Simulation summary

LaNi2AsN in Cmcm / DFT (r2SCAN) / density: 7.87 g/cm³ / energy above competing phases: -15 meV/atom / cohesive energy: 5.01 eV/atom / states at Fermi level: 0.70 per eV per atom
NaLi$_3$Co$_2$Ga$_6$ in P6/mmm, #191, no spin / DFT (r2SCAN) / energy of formation: -0.15 eV per atom
Mn2GeO4 in Pbam / r²SCAN+U+rVV10 / net moment: 0.00 μB per atom
LiMnCrF$_6$ in R3, #146 / DFT (r2SCAN) / net moment: 0.22 μB per atom [experiment: LiMnCrF6 (phase not stated): saturation moment per atom = 0.456 μB (4.2 K)]
HfTi3Al2 in P-6m2 / DFT (r2SCAN) / volume: 17.3 Å³ per atom
cubic perovskite rubidium tantalate / DFT (r2SCAN) / volume: 13.1 Å³ per atom [experiment: RbTaO3 (C2/m): volume = 16.53 Å³/atom (diffraction)]
BaHoFe$_2$O$_5$ in P4/mmm, #123 / DFT-PBE / energy of formation: -2.20 eV per atom
Li7AlSi2 in P21/m / DFT-PBE / volume: 14.8 Å³ per atom